Computed values

| crystal | symmetry | method | remark | result | measured |
|---|---|---|---|---|---|
| Ca₄SbAsO | I4mm, no. 107 | r²SCAN | - | max. k_t² 5.9 %; highest effective piezoelectric coefficient d33 along any direction 11.3 pC/N; maximum longitudinal piezoelectric stress coefficient 0.87 C/m²; highest longitudinal piezoelectric g coefficient 77.7 mV m/N; hydrostatic piezoelectric strain constant 6.5 pC/N; max. piezoelectric d_shear over all cuts 10.6 pC/N | - |
| Na2SbBr4 | I4/mmm | r2SCAN+rVV10 | the magnetic order is undecided | magnetic moment 0.00 μB/atom | - |
| Sc₄N₃S | C2/m, no. 12 | r²SCAN | - | ΔEf -2.08 eV/atom | - |
| AlScCO | R3̄m, no. 166 | optB86b-vdW | - | magnetic moment 0.00 μB/atom | - |
| BaNb2Si3O12 | P213 | r²SCAN | - | ΔEf -3.04 eV/atom | - |
| Sn₂ZrHfO₈ | P2, no. 3 | r²SCAN | - | density ρ 7.26 g/cc; energy above the convex hull of competing phases 43 meV atom⁻¹; crystal binding energy relative to isolated atoms 6.22 eV/atom | - |
| TaI₂ClF₆ | P2₁2₁2, no. 18 | HSE06 | - | theoretical Eg^dir 2.25 eV | - |
| TcReZr | Imma, no. 74 | r²SCAN | - | ΔEf -0.35 eV/atom | - |
| NaSbTe2 | Fd-3m | r²SCAN | - | static dielectric constant 131.7 | - |
| CuLi₂Si₂ | I4₁/amd, no. 141 | phonons alone in r2SCAN, at 300 K | - | r2SCAN electron mean free path at room temperature 15.2 nm | - |
| Zr(SeO₃)₂ (zirconium selenite) | P2₁, no. 4 | r²SCAN | - | highest piezoelectric coupling k² for thickness-longitudinal vibration 13.9 %; maximum longitudinal piezoelectric stress coefficient 0.76 C/m²; largest thin-film transverse piezoelectric coefficient e31,f 0.55 C/m²; hydrostatic piezoelectric strain constant 39.4 pC/N; largest squared coupling factor of the thickness-shear mode 18.0 % | - |
| LN-type zinc metatitanate | - | r²SCAN | - | isotropic average of the lattice thermal conductivity tensor at room temperature without isotopic disorder (phonon Boltzmann equation, r2SCAN meta-GGA) 5.35 W/(m K); four-phonon contribution to the total scattering rate of heat-carrying phonons at room temperature (BTE, r2SCAN) 11 % | - |
| IrRhNi | Imm2, no. 44 | PBEsol | - | density ρ 15.41 g/cc; density of states at the Fermi level 1.31 per eV per atom | - |
| La3AgSiS7 | P63 | r²SCAN | - | r2SCAN electronic dielectric constant 6.50 | - |
| Cu₂CaS₂ | P3̄m1, no. 164 | r²SCAN | - | ΔEf -1.10 eV/atom | - |
| PbI₂ (lead iodide) | Pnma, no. 62 | r2SCAN+rVV10 | - | volume 38.6 A^3/atom | PbI2 (R-3m): volume = 41.84 Å³/atom (diffraction) |
| Cd2Pb3 | I4/mmm | PBEsol with the coupling to phonons | - | electronic specific heat coefficient γ 12.56 mJ/(mol K²) | - |
| YAg2 | I4/mmm | r²SCAN | - | density ρ 7.94 g/cc; energy above the convex hull of competing phases -34 meV atom⁻¹; crystal binding energy relative to isolated atoms 3.60 eV/atom; density of states at the Fermi level 0.38 per eV per atom | - |
| Ra(ClO2)2 | C2/m | r²SCAN | - | density ρ 4.63 g/cc; energy above the convex hull of competing phases 391 meV atom⁻¹; crystal binding energy relative to isolated atoms 3.07 eV/atom | - |
| CdMg₅Te₂O₁₂ | P1, no. 1 | an optimally tuned hybrid with spin-orbit coupling | - | theoretical energy band gap 5.62 eV | - |
| Zn₂LiNaSb₂ | P4̄m2, no. 115 | r2SCAN+rVV10 | - | volume 21.4 A^3/atom | - |
| Cs₄Te₂Se₃S | P2₁/m, no. 11 | r2SCAN+rVV10 | - | magnetic moment 0.00 μB/atom | - |
| V₂AlGaO₈ | Cm, no. 8 | r²SCAN | - | volume 11.0 A^3/atom | - |
| alpha-strontium germanate | - | r²SCAN | - | density ρ 4.33 g/cc; energy above the convex hull of competing phases -35 meV atom⁻¹; crystal binding energy relative to isolated atoms 5.36 eV/atom | SrGeO3 (triclinic, P-1): density = 4.47 g/cm³ (direct density measurement) |